Calculated properties

We ran LDA on PdCu3Co4 (P-6m2, No. 187) and found that its density of states within about 0.2 eV of the Fermi level is 1.194 states/eV per atom, its spin polarisation near the Fermi level is -72.26 % and its largest spin moment on one atom is 1.620 μB. When Ni2PtSc3 (P4/mmm, No. 123) is calculated with PBEsol, the density of states within about 0.2 eV of the Fermi level is 0.606 states/eV per atom. When LuNiIn2 (Cmcm) is calculated with r²SCAN, the density of states within about 0.2 eV of the Fermi level is 0.390 states/eV per atom. When ScSe3 (Cmcm, No. 63) (under uniaxial strain of -1.2% in the [010] direction) is calculated with rev-vdW-DF2, the density of states within about 0.2 eV of the Fermi level is 0.220 states/eV per atom, the energy relative to the unstrained cell is 0.867 meV/atom and the uniaxial stress, positive in tension is -0.884 GPa. When TiRuNi3Al3 (Amm2) (+1.6% uniaxial strain along [100], other dimensions held) is calculated with MS0, the density of states within about 0.2 eV of the Fermi level is 0.613 states/eV per atom. We ran r²SCAN on In4SeS4 (C2/m, No. 12) and found that its density of states within about 0.2 eV of the Fermi level is 0.245 states/eV per atom. When Cu7Si2 (P-3m1, No. 164) is calculated with HSEsol, the density of states within about 0.2 eV of the Fermi level is 0.183 states/eV per atom. Measurements on unstrained Fe3Ge (Pm-3m) find an ordered moment of 2.2 μB (for Fe, by magnetisation measurements). When Fe3Ge (Pm-3m) (+2% uniaxial strain along [001]) is calculated with LDA, the density of states within about 0.2 eV of the Fermi level is 1.142 states/eV per atom, the mean Fermi velocity is 1.840 10⁵ m/s, the spin polarisation near the Fermi level is -42.68 %, the largest spin moment on one atom is 1.908 μB, the magnetocrystalline anisotropy (positive for an easy axis) is 0.038 meV/atom and the magnetocrystalline anisotropy per volume (positive for an easy axis) is 0.543 MJ/m³.